Formula & Symmetry & Theory & C$_{33}$ [GPa] & C$_{44}$ [GPa] & C$_{66}$ [GPa] & observed \\
\hline
TiBe12 & I4/mmm & B3LYP & 325 & 132 & 119 & - \\
NaCrSi2O6 & C2/c & AM05 & 275 & 67.2 & 94.1 & - \\
fluorite-type BaF$_{2}$ & - & revTPSS & 89.4 & 25.0 & 25.0 & C44 = 25.68 GPa (single crystal, 298 K) \\
cubic MnKF$_{3}$ & - & PBE+D3 & 107 & 23.3 & 23.3 & C44 = 25.6 GPa (cubic, single crystal, Brillouin scattering) \\
zincblende InAs & - & HSEsol & 91.0 & 41.0 & 41.0 & C44 = 39.5 GPa (single crystal, 293 K, ultrasonic) \\
rocksalt PbTe & #225 & revTPSS & 118 & 13.2 & 13.2 & C44 = 13.43 GPa (rock salt, 300 K) \\
ilmenite (TiFeO$_{3}$) & - & vdW-DF2 & 217 & 44.6 & 68.5 & - \\
CdSiP$_{2}$ chalcopyrite & - & HSEsol & 118 & 59.7 & 57.4 & - \\
hcp Dy & - & revPBE+D3 & 89.8 & 25.6 & 26.8 & C33 = 79 GPa (single crystal, 300 K), C44 = 24.3 GPa (single crystal), C66 = 26.4 GPa (hexagonal, single crystal, 4.2 K) \\
L12 AlZr$_{3}$ & - & PBE & 148 & 74.1 & 74.1 & - \\
hexagonal ReB2 & P63/mmc & HSEsol & 1145 & 302 & 267 & C33 = 1023 GPa (hexagonal ReB2 type, 295 K, resonant ultrasound spectroscopy), C44 = 269 GPa (hexagonal ReB2 type, 295 K, resonant ultrasound spectroscopy), C66 = 241 GPa (hexagonal ReB2 type, 295 K, resonant ultrasound spectroscopy) \\